According to SevenNet-0 (machine-learned potential), SrMg2As2O8 (R-3) (remark: without LO-TO splitting) has a highest optical phonon frequency at Γ of 869 cm-1. According to SevenNet-l3i5 (machine-learned potential), tetragonal Ir-Ni compound IrNi<sub>8</sub> (#139) (remark: without LO-TO splitting) has a highest optical phonon frequency at Γ of 285 cm-1. According to DFT (PBEsol), hexagonal rubidium dichloroiodide (#194) (remark: without LO-TO splitting) has a highest optical phonon frequency at Γ of 284 cm-1. According to DFT-LDA, tetragonal carbon disulfide (#136) (remark: without LO-TO splitting) has a highest optical phonon frequency at Γ of 1531 cm-1. When CS2 (Cmce) is measured, the highest zone-centre phonon is 1530 cm⁻¹ (ATR infrared).